SbRhF6 (R-3)
functional: r²SCAN
remark: doubtful
unit-cell parameter a: 5.248 Å

TlInS (Cmcm), -2.4% biaxial strain in the (001) plane
functional: r²SCAN
unit-cell parameter a: 3.868 Å
length of lattice vector b: 13.58 Å
c-axis length: 6.212 Å
density: 7.153 g/cc
average nearest-neighbour interatomic distance: 2.734 Å
shortest center-to-vertex distance in the S coordination polyhedron: 2.578 Å

alpha-silver gallium oxide
functional: GGA-PBEsol
unit-cell parameter a: 2.987 Å
c-axis length: 18.55 Å
density: 7.286 g/cc
average nearest-neighbour interatomic distance: 2.019 Å
shortest center-to-vertex distance in the Ag coordination polyhedron: 2.084 Å
longest center-to-vertex distance in the Ag coordination polyhedron: 2.084 Å
experiment: a = 2.989, c = 18.534 Å (3-layer polytype, powder)

YScV2O8 (I-4), -1.5% biaxial strain in the (001) plane
functional: r²SCAN
unit-cell parameter a: 4.867 Å
c-axis length: 11.08 Å
density: 4.603 g/cc
average nearest-neighbour interatomic distance: 1.805 Å
shortest center-to-vertex distance in the Sc coordination polyhedron: 2.191 Å
longest center-to-vertex distance in the Sc coordination polyhedron: 2.302 Å

Ac2 As1 Br1 H2 (P3̄m1)
functional: r²SCAN
unit-cell parameter a: 4.331 Å
c-axis length: 8.554 Å
density: 7.300 g/cc
average nearest-neighbour interatomic distance: 2.743 Å
avg. distance from As to its 12 NNs: 3.254 Å

strontium carbide-I, -3% biaxial strain parallel to (001)
functional: HSE06
unit-cell parameter a: 3.988 Å
c-axis length: 6.833 Å
density: 3.413 g/cc
average nearest-neighbour interatomic distance: 1.764 Å
shortest center-to-vertex distance in the C coordination polyhedron: 1.251 Å
longest center-to-vertex distance in the C coordination polyhedron: 1.251 Å
experiment: unstrained SrC2 (I4/mmm): a = 4.11 Å, density = 3.19 g/cm³ (pycnometry)

AgCd2InS4 (I-42m), at 6 GPa
functional: HSE06
unit-cell parameter a: 5.747 Å
c-axis length: 11.19 Å
density: 5.172 g/cc
average nearest-neighbour interatomic distance: 2.445 Å
shortest center-to-vertex distance in the Ag coordination polyhedron: 2.489 Å
longest center-to-vertex distance in the Ag coordination polyhedron: 2.489 Å

NaGeSb (P63mc)
functional: r²SCAN
unit-cell parameter a: 4.048 Å
c-axis length: 11.78 Å
density: 4.319 g/cc
average nearest-neighbour interatomic distance: 2.853 Å
shortest center-to-vertex distance in the Ge coordination polyhedron: 2.702 Å
longest center-to-vertex distance in the Ge coordination polyhedron: 2.702 Å

scandium vanadate (ScVO₄) (P2/c), uniaxial strain ∥ [010]: -0.8%
functional: r²SCAN
unit-cell parameter a: 4.756 Å
length of lattice vector b: 5.207 Å
c-axis length: 4.958 Å
density: 4.359 g/cc
average nearest-neighbour interatomic distance: 1.824 Å
shortest center-to-vertex distance in the Sc coordination polyhedron: 2.098 Å
experiment: unstrained ScVO4 (I41/amd): density = 3600 kg/m³

Al1 N2 Sc1 (P4̄m2), +2% biaxial strain parallel to (001)
functional: r²SCAN
unit-cell parameter a: 3.327 Å
c-axis length: 4.539 Å
density: 3.305 g/cc
average nearest-neighbour interatomic distance: 1.980 Å
shortest center-to-vertex distance in the Sc coordination polyhedron: 2.090 Å
longest center-to-vertex distance in the Sc coordination polyhedron: 2.090 Å

Hf1 Pt1 Zn1 (P2₁/m)
functional: r²SCAN
unit-cell parameter a: 4.325 Å
length of lattice vector b: 5.230 Å
c-axis length: 5.008 Å
density: 14.26 g/cc
average nearest-neighbour interatomic distance: 2.691 Å
avg. distance from Zn to its 12 NNs: 2.878 Å

Mg1 Se2 Zn1 (R3̄m), +2% biaxial strain parallel to (0001)
functional: GGA-PBEsol
unit-cell parameter a: 3.871 Å
c-axis length: 18.35 Å
density: 5.180 g/cc
average nearest-neighbour interatomic distance: 2.691 Å
shortest center-to-vertex distance in the Mg coordination polyhedron: 2.744 Å
longest center-to-vertex distance in the Mg coordination polyhedron: 2.744 Å

Ni3 Ta1 (Fmmm)
functional: r²SCAN
unit-cell parameter a: 5.088 Å
length of lattice vector b: 5.093 Å
c-axis length: 7.412 Å
density: 12.35 g/cc
average nearest-neighbour interatomic distance: 2.544 Å
avg. distance from Ta to its 12 NNs: 2.571 Å

Mg1 Rh5 (R32), under 3 GPa pressure
functional: r²SCAN
unit-cell parameter a: 4.705 Å
c-axis length: 12.99 Å
density: 10.77 g/cc
average nearest-neighbour interatomic distance: 2.642 Å
shortest center-to-vertex distance in the Mg coordination polyhedron: 2.676 Å
longest center-to-vertex distance in the Mg coordination polyhedron: 2.717 Å

As2 Ba1 Ge1 O8 (C2/m), -2% biaxial strain parallel to (001)
functional: r²SCAN
unit-cell parameter a: 7.944 Å
length of lattice vector b: 5.217 Å
c-axis length: 7.906 Å
density: 4.966 g/cc
shortest center-to-vertex distance in the Ge coordination polyhedron: 1.834 Å
longest center-to-vertex distance in the Ge coordination polyhedron: 1.890 Å

MgAgAs-type ScAuSn
functional: r²SCAN
unit-cell parameter a: 6.464 Å
density: 8.867 g/cc
average nearest-neighbour interatomic distance: 2.799 Å
avg. distance from Sn to its 4 NNs: 2.799 Å
experiment: a = 6.419 Å (X-ray diffraction)

Pd2 Pt1 Sc1 (P4/mmm)
functional: r²SCAN
unit-cell parameter a: 3.984 Å
c-axis length: 3.956 Å
density: 11.98 g/cc
average nearest-neighbour interatomic distance: 2.807 Å
shortest center-to-vertex distance in the Sc coordination polyhedron: 2.807 Å
longest center-to-vertex distance in the Sc coordination polyhedron: 2.817 Å

Cd1 Se2 Sn1 (C2/m)
functional: r²SCAN
unit-cell parameter a: 5.849 Å
length of lattice vector b: 5.849 Å
c-axis length: 5.844 Å
density: 6.464 g/cc
average nearest-neighbour interatomic distance: 2.922 Å
avg. distance from Cd to its 6 NNs: 2.923 Å

Ca1 F6 Mn1 (R3̄)
functional: HSE06
remark: doubtful: two programs disagree under PBEsol
unit-cell parameter a: 5.558 Å
c-axis length: 14.05 Å
experiment: a = 5.21, c = 14.13 Å (LiSbF6 type)

Al1 Ga3 In1 Sb5 (R3m)
functional: r²SCAN
unit-cell parameter a: 4.404 Å
c-axis length: 53.98 Å
density: 5.274 g/cc
average nearest-neighbour interatomic distance: 2.674 Å

O4 Si1 Sn1 (Cmmm), +2% biaxial strain parallel to (010)
functional: r²SCAN
unit-cell parameter a: 6.379 Å
length of lattice vector b: 6.399 Å
c-axis length: 3.009 Å
density: 5.699 g/cc
average nearest-neighbour interatomic distance: 1.865 Å
shortest center-to-vertex distance in the Si coordination polyhedron: 1.790 Å

Li2Ga2Se3Te (C2), -1% biaxial strain in the (010) plane
functional: r²SCAN
unit-cell parameter a: 12.36 Å
length of lattice vector b: 6.002 Å
c-axis length: 6.002 Å
density: 4.359 g/cc
average nearest-neighbour interatomic distance: 2.468 Å
shortest center-to-vertex distance in the Li coordination polyhedron: 2.533 Å

Ge3 Rh1 Sr1 (I4mm), under 5 GPa pressure
functional: r²SCAN
unit-cell parameter a: 4.378 Å
c-axis length: 9.987 Å
density: 7.085 g/cc
average nearest-neighbour interatomic distance: 2.576 Å

Ag1 Mo3 (Cmmm)
functional: r²SCAN
unit-cell parameter a: 3.200 Å
length of lattice vector b: 4.375 Å
c-axis length: 9.167 Å
density: 10.24 g/cc
average nearest-neighbour interatomic distance: 2.710 Å

Rb2K2SeS (Pmn21)
functional: r²SCAN
unit-cell parameter a: 5.090 Å
length of lattice vector b: 8.395 Å
c-axis length: 9.634 Å
density: 2.906 g/cc
average nearest-neighbour interatomic distance: 3.267 Å
shortest center-to-vertex distance in the K coordination polyhedron: 3.169 Å

Al2 Ir6 Zn3 Zr1 (Immm), +1.5% biaxial strain parallel to (100)
functional: r²SCAN
unit-cell parameter a: 4.266 Å
length of lattice vector b: 6.203 Å
c-axis length: 13.08 Å
density: 14.34 g/cc
average nearest-neighbour interatomic distance: 2.614 Å
shortest center-to-vertex distance in the Zr coordination polyhedron: 2.708 Å

Ba2AuP (R3m)
functional: r²SCAN
unit-cell parameter a: 4.632 Å
c-axis length: 23.81 Å
density: 5.659 g/cc
average nearest-neighbour interatomic distance: 3.252 Å

As3 Ba1 (C2/m)
functional: r²SCAN
unit-cell parameter a: 10.22 Å
length of lattice vector b: 7.838 Å
c-axis length: 6.101 Å
density: 5.358 g/cc
average nearest-neighbour interatomic distance: 2.659 Å
interaxial angle β in the conventional cell: 113.3 deg
experiment: a = 10.162 Å (quoted crystal data, on the paper's own axes)

Ge2 Si3 Sn1 (P3m1), uniaxial strain ∥ [0001]: -1.6%
functional: HSE06
unit-cell parameter a: 4.032 Å
c-axis length: 9.760 Å
density: 4.208 g/cc
average nearest-neighbour interatomic distance: 2.412 Å
shortest center-to-vertex distance in the Si coordination polyhedron: 2.362 Å
longest center-to-vertex distance in the Si coordination polyhedron: 2.568 Å

Ba4 Se1 Te3 (Cmmm), -1.6% biaxial strain parallel to (001)
functional: r²SCAN
unit-cell parameter a: 9.694 Å
length of lattice vector b: 13.70 Å
c-axis length: 4.979 Å
density: 5.078 g/cc
average nearest-neighbour interatomic distance: 3.403 Å
shortest center-to-vertex distance in the Te coordination polyhedron: 3.426 Å

molybdenum dibromide dioxide (MoO₂Br₂) (Cc)
functional: r²SCAN+rVV10
unit-cell parameter a: 15.43 Å
length of lattice vector b: 3.911 Å
c-axis length: 7.645 Å
density: 4.273 g/cc
average nearest-neighbour interatomic distance: 2.019 Å
interaxial angle β in the conventional cell: 104.2 deg
experiment: a = 15.223, b = 3.906, c = 7.711 Å (295 K, on the paper's own axes)

half-Heusler NbRhSn, uniaxial strain ∥ [111]: +0.75%
functional: r²SCAN
unit-cell parameter a: 6.174 Å
density: 8.877 g/cc
average nearest-neighbour interatomic distance: 2.669 Å
shortest center-to-vertex distance in the Rh coordination polyhedron: 2.667 Å
longest center-to-vertex distance in the Rh coordination polyhedron: 2.692 Å
average lateral strain: -0.232 %
experiment: unstrained NbRhSn (AgAsMg type, F-43m): density = 9.06 g/cm³ (powder, X-ray density); unstrained NbRhSn (MgAgAs type, F-43m): a = 6.132 Å